Crystal, Space group, Case, Theory, Remark, Result, expt.
ordered Zn0.25Cd0.75O2, R-3, -, DD-r2SCANH, -, calculated band gap 4.28 eV, -
CrOCl, Pmmn, -, r²SCAN, -, max. atomic spin moment ms 2.912 μB, -
YHg3, P63/mmc, -, r²SCAN, -, lattice parameter a 6.624 angstrom; lattice parameter c 4.922 angstrom; density ρ 12.26 g/cc; ⟨dNN⟩ 3.111 angstrom; shortest interatomic distance 3.104 angstrom, "a = 6.544, c = 4.873 Å (Mg3Cd type, hexagonal, powder X-ray diffraction)"
LiInI4O12, -, "Sn_I center (site 2 of 2) in a sheet, 1 of 8 replaced", HISS, doubtful, calculated width of the largest electronic gap close to EF 3.661 eV, -
open-framework Si (Si24), -, "Re_Si center (site 2 of 3), 1 of 36 replaced", r²SCAN, -, ΔE_sub 3.11 eV, -
ScTi4In5, P4/mmm, -, HSE, doubtful: it includes the strain energy of another functional's geometry, E_f -0.30 eV atom⁻¹, -
In2GaPSb2, P3m1, "(11-20) surface plane, thickness t = 8.7 Å", r²SCAN, -, electron affinity (EA) 3.86 eV, -
ordered CsMg0.5Cd0.5Sb0.25As0.75, Fmm2, -, PET-OMat-S (machine-learned potential), -, B0 16 GPa, -
Ti3InN2, P63/mmc, -, r2SCAN+D3(BJ), -, density of states within about 0.4 eV of the Fermi energy 0.501 states/eV per atom, -
Si8CGe7, Pm, "Ga_Si center (site 4 of 8), doped with 6.25% gallium", TM, -, density of states within about 0.4 eV of the Fermi energy 0.138 states/eV per atom, -
LiMnO2, Fddd, "Li_Mn⁰ center, 32 atoms/cell", SOGGA, -, net spin magnetization integrated over the cell 4.002 μB; max. atomic spin moment ms 3.474 μB, -
Hf2W10Mo9C21, P3, middle impurity pair, GGA-PBEsol, doubtful, energy change ΔE on forming the pair from isolated defects 0.187 eV, -
Ni3CuAl3, R3m, "(11-20) surface plane, thickness t = 6.7 Å", HSE, -, density of states within about 0.2 eV of the Fermi energy 0.436 states/eV per atom, -
Na2PdZnO4, P2/m, -, HSEsol, -, calculated band gap 1.82 eV, -
WRu3, I4/mmm, "(100) surface plane, thickness t = 7.6 Å", GGA-PBEsol, -, surface formation energy 3.44 J m⁻², -
ordered In0.5Al0.5Se0.375S0.625, Pm, -, HSE, -, hole effective mass (harmonic mean over directions) 0.578 mₑ, -
Tl2HfCl4Br2, C2/m, -, GGA-PBEsol, -, E_f -1.47 eV atom⁻¹, -
TaMnTe2, P21/c, -, r2SCAN+D3(BJ), -, density of states within about 0.4 eV of the Fermi energy 0.624 states/eV per atom; VRH shear modulus G 22.70 GPa; E_VRH 59.13 GPa; Poisson's ratio (Voigt–Reuss–Hill average) 0.302, -
LiRaAgAs2, I-4m2, "S_As center, 1 of 10 replaced", r²SCAN, -, ΔE_sub -1.21 eV, -
CaMg2AsSb, P3m1, "(11-20) surface plane, thickness t = 11.2 Å", DFT-LDA, -, ionization potential 4.64 eV, -
Zr3O, P6322, "Bi_Zr center, 1 of 18 replaced", r2SCAN-L, doubtful: it includes the strain energy of another functional's geometry, ΔE_sub 1.04 eV, -
orthorhombic PtSi, Pnma, -, vdW-DF3-opt1, -, density of states within about 0.4 eV of the Fermi energy 0.241 states/eV per atom, -
K2LiScCl6, I4/m, -, r2SCAN+rVV10, -, mean atomic volume 24.1 Å³ per atom, -
Ba2Nb2O7, Cmc21, -, HSE, -, lattice parameter a 3.971 angstrom; b-axis length 6.091 angstrom; lattice parameter c 13.90 angstrom, -